First-principles data

KCr3O8 (C2/m), -1% uniaxial strain along [001]
functional: PBEsol
lattice constant a: 8.629 Å
unit cell dimension b: 5.428 Å
lattice parameter c: 7.543 Å
theoretical density: 3.045 g/cm3
average nearest-neighbor distance: 1.758 Å
shortest Cr–neighbor distance in the first coordination shell: 1.606 Å
measured: KCr3O8 (C2/m): a = 8.572, b = 5.463, c = 7.623 Å (X-ray powder diffraction, on the paper's own axes)

cinnabar-type HgSe
functional: LDA
harmonic average of the effective mass of holes over crystal directions: 0.795 m₀
shear modulus (VRH average): 19.15 GPa
Young's modulus (Voigt–Reuss–Hill average): 50.18 GPa
elastic constant C11: 63.86 GPa
elastic constant C12: 24.86 GPa
measured: HgSe (F-43m): shear modulus = 14.8 GPa (isotropic average of measured elastic constants); HgSe (zinc blende, F-43m): hole mass = 0.78 m_e

ThInTe (P4/nmm)
functional: PBEsol
min. optical phonon freq. at Γ (imag. as negative): 50.97 1/cm

Ca2ScNbO6 (Pmm2)
functional: MACE-MPA-0 (machine-learned potential)
shear modulus (VRH average): 35.39 GPa
Young's modulus (Voigt–Reuss–Hill average): 93.01 GPa

beta-NaS (P63/mmc), -0.5% biaxial strain in the (0001) plane
functional: HSE06@PBE
calculated lowest direct bandgap: 2.339 eV

ScGaO3 (Cm), -0.8% biaxial strain in the (010) plane
functional: PBE
total energy per atom referenced to zero strain: 1.453 meV per atom
average in-plane stress (tensile positive): -2.524 GPa

Fe2CoPt (Pmmm)
functional: PET-OMat-S (machine-learned potential)
shear modulus (VRH average): 55.89 GPa
Young's modulus (Voigt–Reuss–Hill average): 152.4 GPa
ν_VRH: 0.364
polycrystalline longitudinal elastic wave velocity vl: 4.681 km s⁻¹
transverse sound velocity vt of the polycrystalline aggregate: 2.166 km s⁻¹
Debye temperature ΘD from the average sound velocity: 311.0 K

RbYOTe (Pmm2), -0.75% biaxial strain in the (001) plane
functional: HSE06
calculated lowest direct bandgap: 0.855 eV

Al2AsSb (P-4m2), on the lattice of Ga2AsSb
functional: PBEsol
bulk elastic modulus: 64 GPa

PbGeAs2 (R3m)
functional: PBE+D3(BJ)
V/N: 30.0 Å³ per atom

AuBiS2 (P-6m2)
functional: PBE
E_form: -0.19 eV atom⁻¹

Eu3Pd4Cd8 (Fm-3m)
functional: PBE+U
lattice constant a: 13.98 Å

Na8MnAs4 (Fd-3m)
functional: PBE
E_form: -0.39 eV atom⁻¹

Cd3SeTe2 (P3m1), -2.4% uniaxial strain along [0001]
functional: GLLB-SC
calculated energy band gap: 1.10 eV

SnCuO2 (P4mm), at 4 GPa
functional: LDA
calculated energy band gap: 0.00 eV

Rb2K2Mn3O6 (C2/m)
functional: PBE+U
max. atomic spin moment ms: 3.710 μB

In2AlAs2Sb (Imm2)
functional: r2SCAN
calculated energy band gap: 0.40 eV

NbFeCo3Cu3 (P-4m2)
functional: MACE-MPA-0 (machine-learned potential)
remark: without LO-TO splitting
highest optical phonon frequency at Γ: 238 1/cm

PbMg3Se2Te2 (Pm), on the lattice of PbCd3Se2Te2
functional: HSE06@PBE
calculated energy band gap: 1.96 eV

In4PAs3 (Pmm2), +3.6% biaxial strain in the (001) plane, other dimensions held
functional: PBE
remark: without LO-TO splitting
highest optical phonon frequency at Γ: 261 1/cm

epsilon-InSe, -1.6% biaxial strain in the (0001) plane
functional: LDA
total energy per atom referenced to zero strain: 3.970 meV per atom
average in-plane stress (tensile positive): -1.442 GPa

FeSn2 (Fmmm)
functional: PW91
mean density of states in a window of roughly ±0.4 eV centred on EF: 0.537 states/eV per atom
max. atomic spin moment ms: 2.046 μB
measured: FeSn2 (C16 (CuAl2 type), I4/mcm): ordered moment = 1.64 μB (for Fe, 5 K)

WN (P6_3mc), +3% biaxial strain in the (0001) plane, other dimensions held
functional: PBEsol
mean density of states in a window of roughly ±0.2 eV centred on EF: 0.771 states/eV per atom
average band velocity magnitude at EF: 3.531 10⁵ m/s
total energy per atom referenced to zero strain: 38.16 meV per atom
average in-plane stress (tensile positive): 16.55 GPa

Ge2SiN4 (Imma), -1% biaxial strain in the (001) plane
functional: HSE06@PBE
calculated lowest direct bandgap: 3.517 eV